First-principles data

We ran r²SCAN on CsRhSe2 (space group R3m, #160) and found that its theoretical density is 6.370 g/cm3, its mean nearest-neighbor separation is 2.780 Å, its unit cell dimension a is 3.901 Å, its c-axis lattice parameter is 23.37 Å and its average Cs-site bond length (16 nearest neighbors) is 3.864 Å.

When cubic Mn2NiGa is calculated with r²SCAN, the theoretical density is 7.258 g/cm3, the mean nearest-neighbor separation is 2.606 Å, the unit cell dimension a is 6.019 Å and the average Mn-site bond length (8 nearest neighbors) is 2.606 Å. Experimentally, it has a = 5.907 Å (X-ray diffraction).

When ScKTe2 (space group R3m, #160) is calculated with HSE06, the theoretical density is 3.932 g/cm3, the mean nearest-neighbor separation is 3.050 Å, the unit cell dimension a is 4.307 Å, the c-axis lattice parameter is 26.75 Å and the average K-site bond length (5 nearest neighbors) is 3.528 Å.

When Hf4PtCo (space group P4/mmm, #123) is calculated with r²SCAN, the theoretical density is 14.40 g/cm3, the mean nearest-neighbor separation is 2.819 Å, the unit cell dimension a is 3.245 Å, the c-axis lattice parameter is 10.60 Å and the average Co-site bond length (8 nearest neighbors) is 2.783 Å.

We ran HSE06+D3 on ordered AuAlSe0.5S1.5 (space group Pm, #6) and found that its theoretical density is 5.486 g/cm3, its mean nearest-neighbor separation is 2.305 Å, its unit cell dimension a is 4.796 Å, its lattice parameter b is 6.067 Å, its c-axis lattice parameter is 6.484 Å and its β (conventional cell) is 91.56 deg.

When NiCuGa2 (space group I-4m2, #119) is calculated with r²SCAN, the theoretical density is 8.658 g/cm3, the mean nearest-neighbor separation is 2.551 Å, the unit cell dimension a is 3.607 Å, the c-axis lattice parameter is 7.714 Å and the average Ni-site bond length (12 nearest neighbors) is 2.611 Å.

We ran r²SCAN on WV3C4 (space group P-6m2) and found that its theoretical density is 8.367 g/cm3, its mean nearest-neighbor separation is 2.123 Å, its unit cell dimension a is 5.706 Å, its c-axis lattice parameter is 2.708 Å and its average V-site bond length (6 nearest neighbors) is 2.125 Å.

We ran r²SCAN on Pb6HgSe7 (space group I4/mmm, #139) and found that its theoretical density is 8.217 g/cm3, its mean nearest-neighbor separation is 2.937 Å, its unit cell dimension a is 4.354 Å, its c-axis lattice parameter is 42.56 Å and its average Hg-site bond length (6 nearest neighbors) is 2.982 Å.

When Ru4CoNi5 (space group P2/m, #10) is calculated with PBEsol, the theoretical density is 10.61 g/cm3, the mean nearest-neighbor separation is 2.498 Å, the unit cell dimension a is 4.486 Å, the lattice parameter b is 2.583 Å, the c-axis lattice parameter is 10.33 Å and the β (conventional cell) is 98.42 deg.

We ran PBEsol on NbVBr6 (space group I4/mmm, #139) and found that its theoretical density is 3.955 g/cm3, its mean nearest-neighbor separation is 2.532 Å, its unit cell dimension a is 7.186 Å, its c-axis lattice parameter is 10.13 Å and its average Br-site bond length (2 nearest neighbors) is 2.538 Å.

We ran r²SCAN on In4N2PSb (space group P3m1) and found that its theoretical density is 6.024 g/cm3, its mean nearest-neighbor separation is 2.341 Å, its unit cell dimension a is 3.904 Å, its c-axis lattice parameter is 13.37 Å and its average Sb-site bond length (4 nearest neighbors) is 2.800 Å.

When Ba2ZnSbO6 (space group Fm-3m, #225) is calculated with r²SCAN, the theoretical density is 6.742 g/cm3, the mean nearest-neighbor separation is 2.183 Å, the unit cell dimension a is 8.191 Å and the average Zn-site bond length (6 nearest neighbors) is 2.105 Å.

When Al2GaN3 (space group P-3m1) is calculated with PBEsol, the theoretical density is 5.296 g/cm3, the mean nearest-neighbor separation is 2.042 Å, the unit cell dimension a is 2.903 Å, the c-axis lattice parameter is 7.116 Å and the average Al-site bond length (6 nearest neighbors) is 2.036 Å.

We ran r²SCAN on Rb2PdF2IBr (space group Pm) and found that its theoretical density is 4.308 g/cm3, its mean nearest-neighbor separation is 2.411 Å, its unit cell dimension a is 7.017 Å, its lattice parameter b is 4.110 Å, its c-axis lattice parameter is 7.073 Å and its β (conventional cell) is 99.39 deg.

We ran r²SCAN on ordered Mg0.25Cd0.5Zn0.25Te (space group P-42m, #111) and found that its theoretical density is 5.169 g/cm3, its mean nearest-neighbor separation is 2.728 Å, its unit cell dimension a is 6.430 Å, its c-axis lattice parameter is 6.409 Å and its average Te-site bond length (4 nearest neighbors) is 2.783 Å.

When BeMg3Se2Te2 (space group Pmm2, #25) is calculated with r²SCAN, the theoretical density is 3.783 g/cm3, the mean nearest-neighbor separation is 2.562 Å, the unit cell dimension a is 4.190 Å, the lattice parameter b is 4.232 Å, the c-axis lattice parameter is 12.26 Å and the average Mg-site bond length (4 nearest neighbors) is 2.665 Å.